DFT results

MgO$_{5}$SiSn [#38], +2.4% [001] uniaxial strain, lateral dimensions fixed
functional: r2SCAN
conduction-band effective mass: 0.36 m₀

TaN [Fm-3m], on the lattice of ZrN
functional: PBEsol
electronic density of states near the Fermi level (within about 0.2 eV): 0.488 states/eV per atom
isotropic shear modulus μ (Hill approximation): 77.42 GPa
Young's modulus (Voigt–Reuss–Hill average): 206.0 GPa
elastic modulus C$_{11}$: 406.3 GPa
elastic modulus C$_{12}$: 100.9 GPa
elastic modulus C$_{44}$: 47.31 GPa
measured: unstrained TaN (ε, P-62m): Young's modulus = 575.65 GPa (293 K)

RhCo11 [Pmm2], +4.5% biaxial strain in the (100) plane
functional: PBEsol
atomic volume: 11.3 Å3/atom

ordered In$_{0.5}$Ga$_{0.5}$P [#156]
functional: PBEsol
calculated minimum direct band gap: 0.610 eV
measured: In0.5Ga0.5P (alloy, F-43m): band gap = 1.9 eV (295 K)

AgLiS$_{2}$ [#58], +1.5% [001] uniaxial strain
functional: revPBE
calculated minimum direct band gap: 0.834 eV

WMoN2 [Pmm2], -3% biaxial strain in the (100) plane
functional: r2SCAN
atomic volume: 9.8 Å3/atom

AgAsCa [#194], with the lattice vectors of CaAuAs
functional: MACE-MPA-0 (machine-learned potential)
lowest q = 0 optical phonon frequency ν$_{opt}$ (minus sign if imaginary): -36.26 cm⁻¹

PbCd2SSe2 [P-3m1], +3.6% biaxial strain in the (0001) plane, other dimensions held
functional: WC
calculated minimum direct band gap: 0.608 eV

ordered Ga$_{1.5}$Al$_{0.5}$O$_{3}$ [#146], (0001)-plane biaxial strain: +4.5%
functional: PET-OMat-S (machine-learned potential)
strain energy per atom: 50.66 meV atom⁻¹
average in-plane stress (tensile positive): 17.57 GPa

ordered Ba$_{0.5}$Ca$_{0.5}$HfO$_{3}$ [#123]
functional: mBJ
calculated energy band gap: 5.04 eV

rock-salt zirconium monoarsenide, (001)-plane biaxial strain: +1%
functional: PET-OMAD-S (machine-learned potential)
strain energy per atom: 3.794 meV atom⁻¹
average in-plane stress (tensile positive): 3.017 GPa

simple cubic bismuth
functional: PW91
electronic density of states near the Fermi level (within about 0.2 eV): 0.554 states/eV per atom
Fermi-surface average of v$_{F}$: 16.67 10⁵ m/s

W2V2S5Te3 [Cm], -1.2% biaxial strain in the (100) plane
functional: r2SCAN+D3(BJ)
remark: doubtful
electronic density of states near the Fermi level (within about 0.4 eV): 0.441 states/eV per atom

ordered Nb$_{0.5}$Ta$_{1.5}$Pt [#26]
functional: r2SCAN
calculated energy band gap: 0.00 eV

Ni2Cu3Al2 [R3m]
functional: PET-OMat-S (machine-learned potential)
bulk modulus B: 134 GPa

ordered Ge$_{0.875}$Si$_{0.125}$ [#38]
functional: PBE
longest Si–neighbour distance in the first coordination sphere: 2.461 Å

ordered Hf$_{0.5}$Zr$_{0.5}$NbO$_{4}$ [#38], (001)-plane biaxial strain: -2%
functional: r2SCAN
cell parameter a: 3.494 Å
b: 6.985 Å
lattice constant c: 10.35 Å
crystal density: 7.673 g/cc
mean nearest-neighbour (NN) spacing: 2.026 Å
shortest Hf nearest-neighbour distance: 2.025 Å

Sr2TiRuO6 [I4/m]
functional: PBE
magnetization M: 0.20 μB/atom

Al$_{2}$BGaSb$_{4}$ [#25]
functional: HSE06
calculated minimum direct band gap: 0.780 eV

SeSnTe, 2D form, under an in-plane biaxial strain of +2.4%
functional: r2SCAN
lowest q = 0 optical phonon frequency ν$_{opt}$ (minus sign if imaginary): 86.00 cm⁻¹

CoFe$_{6}$Mn [#166]
functional: MACE-MPA-0 (machine-learned potential)
isotropic shear modulus μ (Hill approximation): 93.01 GPa
Young's modulus (Voigt–Reuss–Hill average): 236.7 GPa
elastic modulus C$_{11}$: 323.3 GPa
elastic modulus C$_{12}$: 108.3 GPa
elastic modulus C$_{13}$: 84.61 GPa
elastic modulus C$_{33}$: 359.9 GPa

Al$_{9}$Mn$_{3}$Si [#194]
functional: PBE
atomic volume: 14.2 Å3/atom

InGaSeTe [R3m], +1.5% biaxial strain in the (0001) plane
functional: PET-OMAD-S+D3(BJ) (machine-learned potential)
lowest q = 0 optical phonon frequency ν$_{opt}$ (minus sign if imaginary): 38.09 cm⁻¹

ordered Mg$_{0.5}$Zn$_{0.5}$O [#166], (0001)-plane biaxial strain: -3%
functional: PBEsol
lowest q = 0 optical phonon frequency ν$_{opt}$ (minus sign if imaginary): 174.4 cm⁻¹
mean high-frequency relative permittivity: 3.944